Computed values

We ran PBE, unrelaxed on MoF3 in R-3c and found that its maximum altermagnetic spin splitting (PBE) is 0.04 eV and its max. site magmom (PBE) is 1.63 μB. When Mn₂FeGaC in C2/m is calculated with r²SCAN, the average volume per atom is 12.2 Å^3/atom. When Tl₃BaInTe₃ in Fmm2 is calculated with HSE06, the calculated Eg (direct) is 0.94 eV. When Li2AgGeO4 in P4/nmm is calculated with r²SCAN, the formation enthalpy is -1.48 eV/atom. We ran PBE on Zr₅Pb₃C in P6₃/mcm and found that its calculated bandgap is 0.00 eV. When MgBr₂·9H₂O in C2/c is calculated with r²SCAN+D3, the ρ is 1.96 g/cm^3 and the E_compound − E_competing phases is -9 meV/atom. We ran r²SCAN+rVV10 on KN₃ in C2/m and found that its magnetization M is 0.00 Bohr magnetons per atom. We ran r²SCAN on Mn₂CuH₅ in Imm2 and found that its average volume per atom is 6.8 Å^3/atom. We ran r²SCAN on Cu2SnS4 in R-3m and found that its calculated bandgap is 0.00 eV. We ran PBE on TiFeH₂ in Cmmm and found that its largest atomic magnetic moment is 1.05 μB, its magnetic polarization J is 0.00 T, its absolute value of the spin polarization at EF is 0.0 % and its magnetic energy difference ΔE = E_other − EFM (lowest-energy other order) is -40 meV per magnetic atom. When La4NiMn3O12 in R-3 is calculated with r²SCAN+U, the ρ is 6.80 g/cm^3 and the E_compound − E_competing phases is 2 meV/atom. We ran PBEsol+DMFT at 600 K, paramagnetic on Ba₂CoMnO₆ in Pmma (double counting: following, kelvin: 600) and found that its paramagnetic bandgap Eg calculated with DMFT is 0.0 eV, its largest screened local moment along one axis from paramagnetic DMFT is 2.9 μB and its highest DMFT-calculated instantaneous local moment along the quantization axis is 3.08 μB. We ran r²SCAN+U on Ra₂CoPoO₆ in Fm3̄m (remark: the magnetic order is undecided) and found that its magnetization M is 0.00 Bohr magnetons per atom. When CsMnCl₃ in P6₃/mmc is calculated with r²SCAN+rVV10, the calculated bandgap is 3.40 eV. When Ag₇Cr₂F₉ in P3 is calculated with r²SCAN, the average volume per atom is 14.7 Å^3/atom. When Ba₃V₂S₈ in R3̄m is calculated with PBE, the ρ is 3.18 g/cm^3 and the atomization energy per atom is 4.36 eV/atom. When Ni₂CuZn in P4/mmm is calculated with r²SCAN, the average volume per atom is 11.2 Å^3/atom. When RhO(OH) in R3m is calculated with r²SCAN+D4, the formation enthalpy is -0.99 eV/atom. When 4H-CdI2 in P63mc is calculated with HSE06+D3, the formation enthalpy is -0.68 eV/atom. In experiments on CdI2 (hexagonal), the formation enthalpy is -203.3 kJ/mol (298 K). We ran HSE06 on ThOSe in P4/nmm and found that its calculated bandgap is 1.61 eV. Measurements on ThOSe (P4/nmm) find a band gap of 1.65 eV (single crystal, single-crystal optical absorption). We ran r²SCAN+U on Rb₂CoPdF₆ in P4/mmm and found that its average volume per atom is 15.0 Å^3/atom. When monoclinic Li₂CO₃ is calculated with a fit to the RPA's screening (on r²SCAN's bands), the inverse screening length μ is 1.42 Å⁻¹. We ran r²SCAN on ThMnCuGe₂ in P4₂/mmc and found that its ρ is 9.05 g/cm^3, its E_compound − E_competing phases is -12 meV/atom, its atomization energy per atom is 4.71 eV/atom and its DOS at the Fermi level is 0.29 per eV per atom. We ran PBE on GdScS₃ in Pnma and found that its magnetization M is 0.00 Bohr magnetons per atom.